{"compound": "tetragonal ordered Ge0.25Si0.75", "space_group": "#122", "method": "DFT (LDA)", "calculated energy band gap [eV]": 0.49}
{"compound": "tetragonal Al2BAs3", "space_group": "#119", "system": "biaxially strained by -1.5% in the (001) plane", "method": "SCAN+rVV10", "calculated smallest valence-to-conduction band gap at the same k-point [eV]": 1.221}
{"compound": "KRbMg3GeP4", "space_group": "P2", "system": "+2.4% uniaxial strain along [001]", "method": "DFT (PBEsol)", "E_strained − E_unstrained [meV/atom]": 1.106, "tension-positive uniaxial stress [GPa]": 0.575}
{"compound": "hexagonal WSi2", "space_group": "P6222", "method": "M06-HF", "calculated energy band gap [eV]": 4.93, "experiment": "WSi2 (hexagonal, P6222): band gap = 0.4 eV (film, from temperature dependence of resistivity, resistivity versus temperature)"}
{"compound": "tetragonal Rh3AgGa2", "space_group": "#123", "method": "DFT (r2SCAN)", "N(E) within ~0.4 eV of E_F [states/eV per atom]": 0.443, "highest Γ-point phonon frequency of the simulation cell [cm^-1]": 254.8}
{"compound": "orthorhombic ordered Cs0.5Rb0.5PbCl3", "space_group": "#31", "method": "DFT (LDA)", "ΔE_f [eV/atom]": -1.68}
{"compound": "rhombohedral BaSr2Al4O9", "space_group": "#166", "method": "DFT (r2SCAN)", "remark": "without LO-TO splitting", "highest phonon wavenumber at q = 0 (without LO–TO splitting) [cm^-1]": 766}
{"compound": "Pd2Cu2Zn", "space_group": "I4/mmm", "method": "hybrid DFT (HSE06)", "N(E) within ~0.2 eV of E_F [states/eV per atom]": 0.192, "Hill shear modulus [GPa]": 50.14, "modulus of elasticity (Hill average) [GPa]": 134.7, "elastic stiffness constant C11 [GPa]": 189.4, "elastic stiffness constant C12 [GPa]": 111.0, "elastic stiffness constant C13 [GPa]": 132.2}
{"compound": "tetragonal CaMoS4", "space_group": "#88", "method": "DFT (LDA)", "calculated energy band gap [eV]": 0.31}
{"compound": "trigonal ordered Cd0.5Zn0.5S", "space_group": "#156", "method": "DFT (r2SCAN)", "direction-averaged lattice contribution to the thermal conductivity at 300 K [W/mK]": 10.12, "lattice thermal conductivity perpendicular to the c axis at 300 K [W/mK]": 10.21, "lattice contribution to the c-axis thermal conductivity at 300 K [W/mK]": 9.937, "mean phonon thermal conductivity κ_ph at 300 K, excluding phonon-isotope scattering [W/mK]": 10.65}
{"compound": "orthorhombic LaScIn2N4", "space_group": "#65", "method": "WC", "calculated energy band gap [eV]": 0.00}
{"compound": "orthorhombic In3BAl2Sb6", "space_group": "#25", "method": "DFT (r2SCAN)", "remark": "without LO-TO splitting", "highest phonon wavenumber at q = 0 (without LO–TO splitting) [cm^-1]": 507}
{"compound": "monoclinic In4GeO8", "space_group": "#12", "method": "DFT (PBEsol)", "remark": "doubtful", "directionally averaged hole effective mass (harmonic mean) [mₑ]": 4.960}
{"compound": "rhombohedral ordered Cd0.6Hg0.4Te", "space_group": "#160", "method": "DFT (LDA)", "ΔE_f [eV/atom]": -0.28}
{"compound": "tetragonal ordered Sn0.5Ge0.5O", "space_group": "#129", "system": "+1% uniaxial deformation along [100]", "method": "rVV10", "remark": "without LO-TO splitting", "highest phonon wavenumber at q = 0 (without LO–TO splitting) [cm^-1]": 505}
{"compound": "tetragonal LuNiSiN", "space_group": "#129", "method": "BEEF-vdW", "remark": "doubtful: it includes the strain energy of another functional's geometry", "ΔE_f [eV/atom]": -1.01}
{"compound": "tetragonal Fe2Co", "space_group": "#139", "method": "OFR2", "N(E) within ~0.2 eV of E_F [states/eV per atom]": 0.482, "average Fermi velocity [10⁵ m/s]": 4.705, "spin polarization P close to the Fermi level [%]": -40.66, "maximum local spin moment [Bohr magnetons]": 2.686}
{"compound": "orthorhombic Sc2S2Te", "space_group": "#71", "system": "biaxially strained by +4.5% in the (100) plane", "method": "PET-OMAD-S (machine-learned potential)", "E_strained − E_unstrained [meV/atom]": 31.52, "average in-plane stress (σ_xx + σ_yy)/2 (tensile > 0) [GPa]": 4.268}
{"compound": "fluorite-type PtSn2", "space_group": "Fm-3m", "system": "+2.4% biaxial strain in the (110) plane, other dimensions held", "method": "PET-OMAD-S (machine-learned potential)", "lowest optical phonon frequency at Γ (imaginary shown as negative) [cm^-1]": 108.0}
{"compound": "Tl4SiGe3P4", "space_group": "Cm", "method": "hybrid DFT (HSE06)", "ΔE_f [eV/atom]": 0.14}
{"compound": "tetragonal Y2TiInN", "space_group": "#123", "system": "in the unit cell of Y2HfInN", "method": "PBEsol+DMFT", "largest screened d-shell local moment in the paramagnetic phase [Bohr magnetons]": 0.766, "largest unscreened (instantaneous) d-shell local moment [Bohr magnetons]": 1.697, "effective mass enhancement": 1.896}
{"compound": "tetragonal AlB2As3", "space_group": "#119", "system": "external pressure of 2.5 GPa", "method": "DFT (r2SCAN)", "average volume per atom [Å^3/atom]": 16.2}
{"compound": "trigonal GaB5P6", "space_group": "#157", "method": "DFT (PBEsol)", "ΔE_f [eV/atom]": -0.33}
{"compound": "monoclinic YNbO4", "space_group": "#12", "method": "DFT (r2SCAN)", "average volume per atom [Å^3/atom]": 15.3, "experiment": "YNbO4 (C2/c): volume = 12.22 Å³/atom (diffraction)"}
{"compound": "orthorhombic ordered WIn0.5Ga0.5O4", "space_group": "#44", "system": "external pressure of 6 GPa", "method": "LAK", "calculated energy band gap [eV]": 0.00}
{"compound": "L12 Pt3In", "system": "+3.6% uniaxial deformation along [001]", "method": "DFT (r2SCAN)", "remark": "without LO-TO splitting", "highest phonon wavenumber at q = 0 (without LO–TO splitting) [cm^-1]": 180}
{"compound": "2H-VS2", "space_group": "P63/mmc", "method": "r²SCAN+rVV10", "N(E) within ~0.2 eV of E_F [states/eV per atom]": 0.155, "spin polarization P close to the Fermi level [%]": -56.96, "maximum local spin moment [Bohr magnetons]": 0.962}
{"compound": "Mo3Sn", "space_group": "P4/mmm", "method": "AM05", "N(E) within ~0.2 eV of E_F [states/eV per atom]": 1.075, "average Fermi velocity [10⁵ m/s]": 3.745}
{"compound": "trigonal Ca2IrZn6", "space_group": "#164", "method": "DFT (r2SCAN)", "basal-plane resistivity due to electron-phonon scattering at 300 K [uOhm cm]": 21.70, "phonon-limited resistivity along the c axis at 300 K [uOhm cm]": 17.61, "λ": 0.392, "conduction-electron mean free path at 300 K [nm]": 8.214}
{"compound": "rhombohedral ScAlO3", "space_group": "#161", "method": "HSE06+BSE", "exciton binding energy (lowest direct state) [eV]": 0.927, "optical gap (lowest bright exciton) [eV]": 5.836, "index of refraction n at a wavelength of 589 nm accounting for electron-hole attraction": 2.060}
{"compound": "hexagonal Na2LiSb", "space_group": "#194", "method": "DFT (r2SCAN)", "directionally averaged hole effective mass (harmonic mean) [mₑ]": 0.467}
{"compound": "rhombohedral perovskite BiAlO3", "method": "DFT (PBEsol)", "elastic stiffness constant C33 [GPa]": 232.6, "elastic stiffness constant C44 [GPa]": 71.70, "Poisson's ratio (Voigt–Reuss–Hill average)": 0.257, "longitudinal sound speed in the polycrystalline material [km s⁻¹]": 5.405, "polycrystalline shear wave velocity [km s⁻¹]": 3.090, "θ_D from elastic constants [K]": 459.7}